Calculated properties

Formula, Space group, System, Method, Result, experiment
SrLaPd2As2, "C2/m, monoclinic", -, DFT (r2SCAN), lattice constant a 7.535 Å; lattice constant b 4.342 Å; lattice constant c 8.465 Å; density 7.066 g/cm³; mean distance to the nearest neighbour 2.762 Å; mean distance from Sr to its 12 nearest neighbours 3.330 Å, -
vacancy-ordered double perovskite Cs2TeBr6, -, -, DFT (r2SCAN), lattice constant a 11.06 Å; density 4.285 g/cm³; mean distance to the nearest neighbour 2.986 Å, a = 10.873 Å (diffraction)
Pt8Ni2ZnHg, "I4/mmm, tetragonal", -, DFT (r2SCAN), lattice constant a 3.937 Å; lattice constant c 22.85 Å; density 18.23 g/cm³; mean distance to the nearest neighbour 2.688 Å, -
Ta3In, "Pm-3n, cubic", -, DFT (r2SCAN), lattice constant a 5.299 Å; density 14.68 g/cm³; mean distance to the nearest neighbour 2.728 Å, -
CoPtGeSi, "Pmc21, orthorhombic", -, DFT (r2SCAN), lattice constant a 3.449 Å; lattice constant b 6.065 Å; lattice constant c 5.325 Å; density 10.58 g/cm³; mean distance to the nearest neighbour 2.307 Å, -
Mg2Pb3S3Se2, R-3m, +1% biaxial strain in the (10-10) plane, hybrid DFT (HSE06), lattice constant a 4.037 Å; lattice constant c 51.15 Å; density 6.319 g/cm³; mean distance to the nearest neighbour 2.809 Å; shortest distance from S to its first shell of neighbours 2.687 Å; longest distance from S to its first shell of neighbours 2.993 Å, -
Cd2HgZnS4, "P3m1, trigonal", -, DFT (r2SCAN), lattice constant a 4.065 Å; lattice constant c 13.43 Å; density 5.350 g/cm³; mean distance to the nearest neighbour 2.466 Å, -
MnCoPtNi, "P-1, triclinic", -, DFT (r2SCAN), lattice constant a 3.657 Å; lattice constant b 3.749 Å; lattice constant c 3.759 Å; density 11.85 g/cm³; mean distance to the nearest neighbour 2.617 Å; mean distance from Mn to its 12 nearest neighbours 2.632 Å, -
Be2SSe, "I-42d, tetragonal", pressurized to 10 GPa, DFT (r2SCAN), lattice constant a 4.863 Å; lattice constant c 9.721 Å; density 3.729 g/cm³; mean distance to the nearest neighbour 2.080 Å; shortest distance from Se to its first shell of neighbours 2.159 Å; longest distance from Se to its first shell of neighbours 2.159 Å, -
YCuOSe, "P4/nmm, tetragonal", -, hybrid DFT (HSE06), lattice constant a 3.873 Å; lattice constant c 8.773 Å; density 6.244 g/cm³; mean distance to the nearest neighbour 2.373 Å, "a = 3.881, c = 8.743 Å"
La2Zr2O5Te2, I4/mmm, at 6 GPa, hybrid DFT (HSE06), lattice constant a 4.066 Å; lattice constant c 25.41 Å; density 6.288 g/cm³; mean distance to the nearest neighbour 2.322 Å; shortest distance from Zr to its first shell of neighbours 1.919 Å; longest distance from Zr to its first shell of neighbours 2.090 Å, -
LiTlBr2, Cmcm, -, DFT (r2SCAN), lattice constant a 4.277 Å; lattice constant b 14.88 Å; lattice constant c 7.535 Å; density 5.142 g/cm³; mean distance to the nearest neighbour 2.732 Å, -
NbVO5, "Pnma, orthorhombic", -, DFT-PBEsol, lattice constant a 11.90 Å; lattice constant b 5.551 Å; lattice constant c 6.981 Å; density 3.225 g/cm³; mean distance to the nearest neighbour 1.758 Å, -
rhombohedral BaTiO3, "R3m, rhombohedral", -, DFT (r2SCAN), lattice constant a 5.680 Å; lattice constant c 6.993 Å; density 5.947 g/cm³; mean distance to the nearest neighbour 2.052 Å; shortest distance from O to its first shell of neighbours 1.871 Å; longest distance from O to its first shell of neighbours 2.164 Å, "a = 5.655, c = 6.955 Å (diffraction); BaTiO3 (P4mm): density = 6.017 g/cm³"
Pd3Cu2, "R-3m, rhombohedral", pressurized to 8 GPa, DFT (r2SCAN), lattice constant a 2.676 Å; lattice constant c 31.78 Å; density 11.28 g/cm³; mean distance to the nearest neighbour 2.580 Å; mean distance from the Pd site to its 12 nearest neighbours 2.663 Å, -
gamma-InSe, -, -, r2SCAN+D3(BJ), lattice constant a 4.023 Å; lattice constant c 25.31 Å; density 5.442 g/cm³; mean distance to the nearest neighbour 2.645 Å; shortest distance from In to its first shell of neighbours 2.644 Å; longest distance from In to its first shell of neighbours 2.787 Å, "a = 4, c = 24.946 Å (γ-3R, single crystal), density = 5.59 g/cm³ (rhombohedral)"